DFT results

1. barium strontium telluride (BaSrTe2) [P4/mmm]: PET-OMAD-S (machine-learned potential) Voigt–Reuss–Hill shear modulus 17.88 GPa, Young's modulus E in the Hill approximation 45.11 GPa, highest Gamma-point phonon wavenumber of the calculated cell 120.2 cm^-1, E_mix (ref. BaTe and SrTe, both Fm-3m) 22.18 meV/atom, isotropic Poisson ratio (VRH) 0.261, speed of sound (longitudinal, polycrystalline) 3.300 km/s
2. antiperovskite Sc3InC [Pm-3m]: PET-OMAD-S (machine-learned potential) Voigt–Reuss–Hill shear modulus 80.36 GPa, Young's modulus E in the Hill approximation 189.9 GPa, elastic modulus C11 212.2 GPa, elastic modulus C12 43.02 GPa, elastic modulus C44 77.66 GPa, isotropic Poisson ratio (VRH) 0.182
3. intermetallic K2Pt [Fm-3m]: PBEsol Voigt–Reuss–Hill shear modulus 7.85 GPa, Young's modulus E in the Hill approximation 20.39 GPa, elastic modulus C11 30.27 GPa, elastic modulus C12 10.15 GPa, elastic modulus C44 6.65 GPa
4. HfWC [P3m1]: SevenNet-0 (machine-learned potential) Voigt–Reuss–Hill shear modulus 75.65 GPa, Young's modulus E in the Hill approximation 206.1 GPa, elastic modulus C11 345.3 GPa, elastic modulus C12 174.8 GPa, elastic modulus C13 199.1 GPa, elastic modulus C33 422.6 GPa
5. scandium yttrium nitride (ScYN2) [P4/nmm]: SevenNet-0 (machine-learned potential) Voigt–Reuss–Hill shear modulus 100.9 GPa, Young's modulus E in the Hill approximation 255.2 GPa, elastic modulus C11 315.8 GPa, elastic modulus C12 118.7 GPa, elastic modulus C13 108.9 GPa, elastic modulus C33 322.7 GPa
6. gallium aluminum phosphide (GaAlP2) [P-4m2]: PET-OMAD-S (machine-learned potential) Voigt–Reuss–Hill shear modulus 43.54 GPa, Young's modulus E in the Hill approximation 110.7 GPa, elastic modulus C11 147.5 GPa, elastic modulus C12 32.88 GPa, elastic modulus C13 60.84 GPa, elastic modulus C33 119.9 GPa
7. B1 BaSe: PBEsol Voigt–Reuss–Hill shear modulus 23.16 GPa, Young's modulus E in the Hill approximation 58.30 GPa, elastic modulus C11 94.57 GPa, elastic modulus C12 13.16 GPa, elastic modulus C44 15.58 GPa
8. zinc-blende ZnS [F-43m]: PBEsol Voigt–Reuss–Hill shear modulus 34.50 GPa, Young's modulus E in the Hill approximation 90.32 GPa, elastic modulus C11 106.5 GPa, elastic modulus C12 65.09 GPa, elastic modulus C44 48.61 GPa, highest Gamma-point phonon wavenumber of the calculated cell 323.2 cm^-1; vs experiment: shear modulus 30.9 GPa (isotropic average of measured elastic constants), Young's modulus 74 GPa (polycrystal, standard CVD), C11 104.6 GPa (cubic, 293 K), C12 62.7 GPa (zinc blende), C44 46.1 GPa (at room temperature, on a single crystal)
9. titanium niobium aluminum carbide (TiNbAlC) [P-6m2]: SevenNet-l3i5 (machine-learned potential) Voigt–Reuss–Hill shear modulus 68.81 GPa, Young's modulus E in the Hill approximation 179.2 GPa, elastic modulus C11 244.2 GPa, elastic modulus C12 111.2 GPa, elastic modulus C13 102.4 GPa, elastic modulus C33 238.3 GPa
10. Y4As3P [Pm-3m]: PET-OMAD-S (machine-learned potential) Voigt–Reuss–Hill shear modulus 49.42 GPa, Young's modulus E in the Hill approximation 124.1 GPa, highest Gamma-point phonon wavenumber of the calculated cell 233.0 cm^-1, E_mix (ref. YAs and YP, both Fm-3m) 5.429 meV/atom, isotropic Poisson ratio (VRH) 0.255, speed of sound (longitudinal, polycrystalline) 5.263 km/s
11. Ag [Fm-3m], at 3 GPa: PET-OMAD-S (machine-learned potential) Voigt–Reuss–Hill shear modulus 45.19 GPa, Young's modulus E in the Hill approximation 121.8 GPa, elastic modulus C11 170.6 GPa, elastic modulus C12 115.5 GPa, elastic modulus C44 62.95 GPa, isotropic Poisson ratio (VRH) 0.348; vs experiment: Ag (A1, Fm-3m) at ambient pressure: C11 124 GPa (single crystal, 298 K, adiabatic); Ag (Fm-3m) at ambient pressure: shear modulus 28 GPa (approximate), C12 93 GPa (single crystal, 300 K), C44 46 GPa (single crystal, 300 K), Poisson's ratio 0.37 (polycrystal, 295 K); Ag (fcc, Fm-3m) at ambient pressure: Young's modulus 79 GPa
12. sodium hydride (NaH) [Fm-3m]: PBEsol Voigt–Reuss–Hill shear modulus 20.43 GPa, Young's modulus E in the Hill approximation 47.79 GPa, elastic modulus C11 47.76 GPa, elastic modulus C12 12.28 GPa, elastic modulus C44 22.45 GPa
13. antifluorite Li2Se [Fm-3m]: PBE Voigt–Reuss–Hill shear modulus 26.40 GPa, Young's modulus E in the Hill approximation 62.82 GPa, elastic modulus C11 66.62 GPa, elastic modulus C12 17.34 GPa, elastic modulus C44 27.64 GPa, highest Gamma-point phonon wavenumber of the calculated cell 452.2 cm^-1
14. tetragonal SiS2 [I-42d]: PBEsol Voigt–Reuss–Hill shear modulus 19.24 GPa, Young's modulus E in the Hill approximation 46.62 GPa, elastic modulus C11 54.34 GPa, elastic modulus C12 -3.30 GPa, elastic modulus C13 26.29 GPa
15. InBN2 [P-4m2]: PET-OMat-S (machine-learned potential) Voigt–Reuss–Hill shear modulus 105.1 GPa, Young's modulus E in the Hill approximation 268.0 GPa, elastic modulus C11 350.8 GPa, elastic modulus C12 76.85 GPa, elastic modulus C13 139.8 GPa, elastic modulus C33 387.6 GPa
16. RuSiO4 [I41md]: PET-OMAD-S (machine-learned potential) Voigt–Reuss–Hill shear modulus 137.8 GPa, Young's modulus E in the Hill approximation 354.1 GPa, highest Gamma-point phonon wavenumber of the calculated cell 841.9 cm^-1, E_mix (ref. SiO2 and RuO2, both P42/mnm) 100.8 meV/atom, isotropic Poisson ratio (VRH) 0.285, speed of sound (longitudinal, polycrystalline) 8.841 km/s
17. B1 PbS: LDA Voigt–Reuss–Hill shear modulus 34.58 GPa, Young's modulus E in the Hill approximation 88.09 GPa, elastic modulus C11 162.3 GPa, elastic modulus C12 16.10 GPa, elastic modulus C44 19.85 GPa, isotropic Poisson ratio (VRH) 0.274; vs experiment: shear modulus 27.9 GPa (isotropic average of measured elastic constants), Young's modulus 83.3 GPa (galena), C11 126.1 GPa (rock salt, 300 K), C12 28.9 GPa (galena, 298 K), C44 24.8 GPa (300 K), Poisson's ratio 0.28 (300 K, ultrasonic pulse-echo)
18. Li4BrCl3 [Pm-3m]: PBE Voigt–Reuss–Hill shear modulus 18.96 GPa, Young's modulus E in the Hill approximation 46.95 GPa, highest Gamma-point phonon wavenumber of the calculated cell 271.6 cm^-1, E_mix (ref. LiCl and LiBr, both Fm-3m) 11.76 meV/atom, isotropic Poisson ratio (VRH) 0.238, speed of sound (longitudinal, polycrystalline) 4.741 km/s
19. zinc-blende SiGe [F-43m], -1.5% biaxial strain in the (001) plane: PBEsol Voigt–Reuss–Hill shear modulus 58.09 GPa, Young's modulus E in the Hill approximation 142.9 GPa, energy difference ΔE with respect to the unstrained lattice 4.690 meV/atom, mean in-plane stress σ∥ (positive = tensile) -2.353 GPa, isotropic Poisson ratio (VRH) 0.230
20. scandium gallium nitride (ScGaN2) [R-3m], -1% biaxial strain in the (0001) plane: PBEsol Voigt–Reuss–Hill shear modulus 114.9 GPa, Young's modulus E in the Hill approximation 296.5 GPa, elastic modulus C11 457.5 GPa, elastic modulus C12 151.7 GPa, elastic modulus C13 111.2 GPa
21. rutile GeO2: PBEsol Voigt–Reuss–Hill shear modulus 132.6 GPa, Young's modulus E in the Hill approximation 333.7 GPa, elastic modulus C11 293.3 GPa, elastic modulus C12 172.0 GPa, elastic modulus C13 166.8 GPa, elastic modulus C33 534.1 GPa; vs experiment: shear modulus 150.8 GPa (rutile structure, 298 K, isotropic average), Young's modulus 378 GPa (tetragonal), C11 337.2 GPa (single crystal, ultrasonics), C12 188.2 GPa (single crystal, ultrasonics), C13 187.4 GPa (rutile structure, 298 K), C33 599.4 GPa (rutile structure, 298 K)
22. intermetallic TaWAl6 [Cmmm]: PET-OMat-S (machine-learned potential) Voigt–Reuss–Hill shear modulus 82.30 GPa, Young's modulus E in the Hill approximation 204.2 GPa, isotropic Poisson ratio (VRH) 0.240, speed of sound (longitudinal, polycrystalline) 5.859 km/s, shear sound speed (polycrystalline) 3.425 km/s, elastic Debye temperature θD 452.7 K
23. AgCu2Al [P-3m1]: EAM (force field) Voigt–Reuss–Hill shear modulus 24.98 GPa, Young's modulus E in the Hill approximation 69.06 GPa, elastic modulus C11 157.2 GPa, elastic modulus C12 102.9 GPa, elastic modulus C13 70.51 GPa, elastic modulus C33 110.7 GPa
24. yttrium aluminum nitride (YAlN2) [P3m1]: MACE-MPA-0+D3(BJ) (machine-learned potential) Voigt–Reuss–Hill shear modulus 38.06 GPa, Young's modulus E in the Hill approximation 104.7 GPa, elastic modulus C11 201.5 GPa, elastic modulus C12 102.6 GPa, elastic modulus C13 106.4 GPa, elastic modulus C33 236.8 GPa